Ag₂Sr (C2/m, monoclinic)
functional: SevenNet-l3i5 (machine-learned potential)
ω_max(Γ) of the simulation cell: 123.6 cm⁻¹

CoFeP₂Pd₂ (P4̄m2, tetragonal)
functional: rSCAN
theoretical bandgap: 0.0 eV

BaLa2Ga3 (P4/mmm)
functional: HSE
theoretical bandgap: 0.0 eV

AgAl₂KS₄ (I4̄2m, tetragonal)
functional: LDA
remark: doubtful
harmonic average of the effective mass of holes over crystal directions: 1.935 m_0

TaPd (P4/nmm)
functional: r²SCAN
resistivity ρ at 300 K: 15 uOhm cm

HgK₂Se₄Si (I4̄2m, tetragonal), -1.2% uniaxial strain along [001]
functional: GGA-PBEsol
mean atomic volume: 26 Å3/atom

ordered Ge₀.₅Si₀.₅C (R3m, rhombohedral)
functional: r²SCAN
mean atomic volume: 12 Å3/atom

gallium(III) sulfide (R3̄c, rhombohedral)
functional: GAM
mean atomic volume: 19 Å3/atom
measured: Ga2S3 (Cc): volume 21.34 Å³/atom (294 K, diffraction)